First-principles data

PET-MAD-S 1.6 (machine-learned potential) gives monoclinic SnSi3CGe3 in Cm an elastic Debye temperature of 415.5 K. PET-OMat-S (machine-learned potential) gives tetragonal Sr3Zr3In2N2 in P-4m2 a formation energy of -0.5 eV per atom. LDA predicts that rock salt LaAs in Fm-3m (-3.6% isotropic strain within the (001) plane) has a volume of 26 Å³ per atom. Experiment gives unstrained LaAs (Fm-3m) a volume of 29.09 Å³/atom (diffraction). r2SCAN predicts that tetragonal ordered Cd0.5Zn0.5Se in P-4m2 has a lowest optical phonon at the zone centre (negative if imaginary) of 54.49 cm⁻¹. PET-MAD-S 1.6 (machine-learned potential) predicts that orthorhombic PbSn in F222 (+0.5% isotropic strain within the (100) plane) has a volume of 30 Å³ per atom. PBE gives HfTiO4 in P21 (+1% uniaxial strain along [100], other dimensions held) a mean distance to the nearest neighbour of 1.994 Å, a shortest distance from Ti to its first shell of neighbours of 1.870 Å and a longest distance from Ti to its first shell of neighbours of 2.268 Å. PET-OMAD-S (machine-learned potential) gives monoclinic ordered In0.75Al0.25Sb in Cm (ordered Cm structure with 33% unlike-atom pairs) a volume of 33 Å³ per atom. HSEsol predicts that orthorhombic Ba2SrTi3O9 in Cmmm has a calculated band gap of 3.1 eV. PBEsol gives monoclinic ordered Ta0.5Nb0.5Al2 in P2 (same cell size and shape as TaNbSi4) a density of states within about 0.4 eV of the Fermi level of 0.742 states/eV per atom. LDA gives hexagonal CuO in P63mc a density of states within about 0.2 eV of the Fermi level of 1.107 states/eV per atom. PET-OMat-S (machine-learned potential) gives monoclinic IrCoNi2Si4 in Pm a formation energy of -0.5 eV per atom. CHGNet 0.3.0 (machine-learned potential) gives rock-salt PbTe in Fm-3m a volume of 36 Å³ per atom. In experiments on it, the volume is 29.18 Å³/atom (diffraction).